First-principles data

Formula & Symmetry & Case & Method & Remark & Result & experimental value \\
\hline
Ca$_2$ZrRuO$_6$ (calcium zirconium ruthenium oxide) & C2/m, no. 12 & - & WC & - & electronic DOS in a window of about ±0.2 eV centered on the Fermi energy 0.301 states/eV per atom; spin polarization near E$_F$ -99.55 %; largest atomic spin magnetic moment 1.353 Bohr magnetons & - \\
L12 TaRh$_3$ & - & - & PBEsol+SOC & - & electronic DOS in a window of about ±0.2 eV centered on the Fermi energy 0.528 states/eV per atom; mean carrier speed at the Fermi energy 5.302 10⁵ m/s & - \\
PtNiGe$_2$ (platinum nickel germanide) & Pmc2$_1$, no. 26 & under uniaxial strain of +2.4% in the [010] direction & r2SCAN meta-GGA & - & electronic DOS in a window of about ±0.2 eV centered on the Fermi energy 0.281 states/eV per atom & - \\
NiSe & - & sheet & DFT (PBE) & - & electronic DOS in a window of about ±0.2 eV centered on the Fermi energy 1.261 states/eV per atom & - \\
Heusler LuCu2In & Fm-3m & at 5 GPa & DFT (PBE) & - & electronic DOS in a window of about ±0.2 eV centered on the Fermi energy 0.334 states/eV per atom; mean carrier speed at the Fermi energy 7.013 10⁵ m/s & - \\
BaNi$_2$AsSb & I4mm, no. 107 & - & DFT-LDA & - & electronic DOS in a window of about ±0.2 eV centered on the Fermi energy 0.709 states/eV per atom & - \\
ordered Ta$_{0.25}$Nb$_{0.75}$P & Pm, no. 6 & - & AM05 & - & electronic DOS in a window of about ±0.2 eV centered on the Fermi energy 0.696 states/eV per atom & - \\
ThRu$_2$Ge$_2$ (thorium ruthenium germanide) & I4/mmm, no. 139 & - & r2SCAN meta-GGA & - & electronic DOS in a window of about ±0.2 eV centered on the Fermi energy 0.440 states/eV per atom & - \\
CdSnSeTe & Pmm2, no. 25 & at the lattice parameters of CdZnSeTe & PBE+D3 & - & electronic DOS in a window of about ±0.2 eV centered on the Fermi energy 0.282 states/eV per atom; mean carrier speed at the Fermi energy 4.415 10⁵ m/s & - \\
Ag-Au-Sn compound AgAu$_2$Sn & Pmm2, no. 25 & under uniaxial strain of +3.6% in the [010] direction & r2SCAN+rVV10 & - & electronic DOS in a window of about ±0.2 eV centered on the Fermi energy 0.272 states/eV per atom & - \\
Al & Fm$\bar{3}$m, no. 225 & - & DFT (PBEsol) & - & electronic DOS in a window of about ±0.2 eV centered on the Fermi energy 0.409 states/eV per atom; mean carrier speed at the Fermi energy 14.48 10⁵ m/s; Hill shear modulus 42.43 GPa; E$_{VRH}$ 110.3 GPa; VRH Poisson's ratio 0.300; longitudinal sound speed in the polycrystalline material 7.296 km s⁻¹ & shear modulus = 26 GPa (fcc), Young's modulus = 68 GPa, Poisson's ratio = 0.35 (refined aluminium), longitudinal speed of sound = 6.42 km/s (polycrystal, 295 K) \\
WC (tungsten carbide) & R3m, no. 160 & - & rev-vdW-DF2 & - & electronic DOS in a window of about ±0.2 eV centered on the Fermi energy 0.423 states/eV per atom; mean carrier speed at the Fermi energy 4.434 10⁵ m/s & - \\
rutile WO2 & P42/mnm & - & r2SCAN meta-GGA & - & electronic DOS in a window of about ±0.2 eV centered on the Fermi energy 0.231 states/eV per atom & - \\
YTiO$_3$ (yttrium titanium oxide) & P6$_3$/mmc, no. 194 & - & DFT (PBE) & - & electronic DOS in a window of about ±0.2 eV centered on the Fermi energy 0.518 states/eV per atom; spin polarization near E$_F$ 48.91 %; largest atomic spin magnetic moment 0.192 Bohr magnetons & YTiO3 (Pnma): ordered moment = 0.77 μB (powder, for Ti, low temperature, neutron diffraction) \\
B2 MgLa & - & - & WC & - & electronic DOS in a window of about ±0.2 eV centered on the Fermi energy 1.019 states/eV per atom; mean carrier speed at the Fermi energy 3.701 10⁵ m/s; Hill shear modulus 21.25 GPa; E$_{VRH}$ 53.57 GPa; C11 48.60 GPa; C12 31.55 GPa & - \\
Ti$_2$CS$_2$ & I4/mmm, no. 139 & +1% (001) biaxial strain, out-of-plane dimension fixed & r2SCAN+rVV10 & doubtful & electronic DOS in a window of about ±0.2 eV centered on the Fermi energy 0.211 states/eV per atom & - \\